Computed values

compound  space group  theory  remark  ΔE_f [eV atom⁻¹]  lab value
Ga2AlB2P5  Cm  MS1  doubtful: it includes the strain energy of another functional's geometry  -0.37  -
Sc2PTe2  R-3m  r²SCAN+SOC  doubtful: it includes the strain energy of another functional's geometry  -1.30  -
Pb2GeBr6  P-31m  HSE06  doubtful: it includes the strain energy of another functional's geometry  -0.88  -
TaTi2Ni3Al18  C2  HSE06  -  -0.31  -
Y5GeTe4  I4/m  HSE06  doubtful: it includes the strain energy of another functional's geometry  -1.52  -
ZnCd5S2SeTe3  Cm  OFR2  -  -0.57  -
Ga4N3As  Cm  GGA-PBEsol  -  -0.22  -
Hf6HgPb2  P-62m  PET-OMAD-S (machine-learned potential)  doubtful: it relaxed to a cell whose proportions differ from the given one's by over 8%  -0.07  -
Sr2IrGe  R3m  vdW-DF2  doubtful: it includes the strain energy of another functional's geometry  -0.50  -
La6RhCo  R-3  HSE06  doubtful: it includes the strain energy of another functional's geometry  -0.21  -
Y4SiPSe2  P2/m  PET-OMat-S (machine-learned potential)  -  -1.59  -
Ti2CSb  R-3m  r²SCAN  -  -0.76  -
YCo2AlC  Cmcm  r²SCAN  -  -0.39  -
YLu7C3N  Cm  HSE06  -  -0.65  -
Ti4FePd3  P4/mmm  GGA-PBEsol  -  -0.53  -
Sc5BiSb3Te  Cmcm  r²SCAN  -  -1.12  -
Cs2SrSn2S4  C2/m  BLYP  doubtful: it includes the strain energy of another functional's geometry  -1.13  -
Sc3Pd2Al2Ga2  Pm  GGA-PBEsol  -  -0.82  -
Ti2Nb2CN3  P4mm  PET-OMat-S (machine-learned potential)  -  -1.22  -
A15 triniobium tin  -  r²SCAN+rVV10  -  -0.25  NbSn0.3333 (alloy, Pm-3n): formation enthalpy = -21.59 kJ/mol (298 K, Knudsen effusion mass spectrometry at high temperature)
HfPdCuGa  F-43m  r²SCAN+SOC  -  -0.52  -
YLuCl5F  I4mm  GGA-PBEsol  -  -2.54  -
Ru2RhCoAl4  R3m  r²SCAN  doubtful: it includes the strain energy of another functional's geometry  -0.82  -
BaYPt2  P4/mmm  PET-OMAD-S (machine-learned potential)  -  -0.90  -